Simulation summary

| formula | symmetry | system | lab value | functional | remark | computed minimum direct band gap [eV] |
|---|---|---|---|---|---|---|
| TaNbO5 | Immm | at 1.5 GPa | - | GLLB-SC | - | 4.186 |
| tetragonal O2 Sc2 Se1 | I4/mmm, No. 139 | - | - | DFT-r2SCAN | - | 2.534 |
| TiPtSe4 | - | sheet, on the lattice of SnPtSe4 | - | DFT-PBE | - | 0.507 |
| 3R-MoSe2 | R3m | - | MoSe2 (P63/mmc): smallest direct gap 1.54 eV (spectroscopic ellipsometry) | r²SCAN0 | - | 2.718 |
| rhombohedral Ga1 In1 O6 Y2 | R3, No. 146 | at 16 gigapascals | - | PBE0@PBE | - | 5.668 |
| 3R-MoTe$_2$ | - | - | MoTe2 (P63/mmc): smallest direct gap 1.03 eV (room-temperature photoluminescence) | GW (G0W0 from PBE) | - | 1.336 |
| zinc-blende SiC | - | (001)-plane biaxial strain: -1% | unstrained SiC (3C, F-43m): smallest direct gap 6.0 eV (298 K) | DFT-PBEsol | - | 4.436 |
| hexagonal Ga1 In1 S1 Se1 | P$\bar{6}$m2, No. 187 | - | - | HSE06@PBE | - | 1.354 |
| rhombohedral Al2 Ga1 In2 P5 | R3m, No. 160 | (10$\bar{1}$0)-plane biaxial strain: -1% | - | DFT-PBE | - | 1.208 |
| Tl2TeCl6 | Fm-3m | +0.75% biaxial strain in the (001) plane | - | PW91 | - | 2.445 |
| rhombohedral Pb1 S3 Si1 | R3c, No. 161 | -2% uniaxial strain parallel to [0001] | - | DFT-HSE06 | - | 2.040 |
| trigonal Mo1 O9 W2 | P$\bar{3}$m1, No. 164 | - | - | DFT-PBEsol | - | 0.484 |
| trigonal S2 Se1 Sn2 Zn1 | P3m1, No. 156 | - | - | DFT-HSE06 | - | 2.485 |
| trigonal Ge1 Sb2 Te7 Y2 | P3m1, No. 156 | - | - | HSE06@PBE | - | 0.840 |
| orthorhombic Ge1 O8 Sn3 | Immm, No. 71 | biaxially strained by +1.5% in the (100) plane, cell otherwise fixed | - | HSE06@PBE | - | 2.503 |
| wurtzite SiGe | - | (0001)-plane biaxial strain: +3.6% | - | DFT-HSE06 | - | 0.437 |
| rhombohedral Bi1 Na1 S2 | R$\bar{3}$m, No. 166 | +2% uniaxial strain parallel to [11$\bar{2}$0] | Bi1 Na1 S2 (alloy, Fm-3m): band gap 1.4 eV (nanostructure, optical absorption) | HSE03 | - | 2.068 |
| monoclinic Ge3 Si1 | C2/m, No. 12 | - | - | DFT-HSE06 | doubtful: the step to a band edge, which was taken from another method's bands, may not hold here | 1.026 |
| monoclinic Mg1 O3 Zn2 | Cm, No. 8 | biaxially strained by +2.4% in the (100) plane, cell otherwise fixed | Mg1 O3 Zn2 (alloy, P63mc): band gap 3.99 eV (film, optical transmission) | TPSS | - | 1.514 |
| monoclinic As2 In7 P5 | C2, No. 5 | C2 ordered phase, 52% dissimilar pairs | - | DFT-PBEsol | - | 0.283 |
| chalcopyrite AgGaS$_2$ | - | - | band gap 2.6 eV (chalcopyrite, direct, approximate) | DFT-PBEsol | - | 0.928 |
| cubic Ba1 O3 Zr1 | Pm$\bar{3}$m, No. 221 | at the lattice parameters of BaMoO$_3$ | unstrained Ba1 O3 Zr1 (cubic perovskite, Pm-3m): smallest direct gap 4.89 eV (UV-visible transmittance) | DFT-PBEsol | - | 3.370 |
| Ca2ZrTiO6 | P4/mmm | - | - | PBE0 | - | 4.859 |
| monoclinic Al1 Nb1 O4 | P2$_1$, No. 4 | - | - | DFT-HSE06 | - | 4.214 |
| trigonal Mo2 Se5 Te3 W2 | P3m1, No. 156 | -3% uniaxial strain parallel to [11$\bar{2}$0] | - | rev-vdW-DF2 | - | 0.775 |
| 1T-SnSe2 | P-3m1 | -0.75% uniaxial strain along [1-100] | unstrained SnSe2 (CdI2 type, P-3m1): smallest direct gap 1.97 eV (single crystal, 77 K, allowed direct transitions, optical absorption edge) | PBE+D3(BJ) | - | 0.879 |
| cubic BaCl$_2$ | - | +1.5% uniaxial strain parallel to [001] | - | B3PW91 | - | 7.398 |
| orthorhombic K1 La1 O6 Ti2 | Pmm2, No. 25 | at the lattice parameters of KLaHf$_2$O$_6$ | - | DFT-HSE06 | - | 3.950 |
| zinc-blende CdTe | F-43m | - | band gap 1.56 eV (zincblende, 300 K) | PBE+D3(BJ) | - | 0.719 |
| orthorhombic Hf1 O9 Pb3 Ti2 | Cmmm, No. 65 | at 12 gigapascals | - | PBEsol0 | - | 3.945 |
| CdZnTe2 | P3m1 | - | - | DFT-HSE06 | - | 1.457 |
| cubic GeTe | Fm$\bar{3}$m, No. 225 | - | - | r²SCAN+rVV10 | - | 0.150 |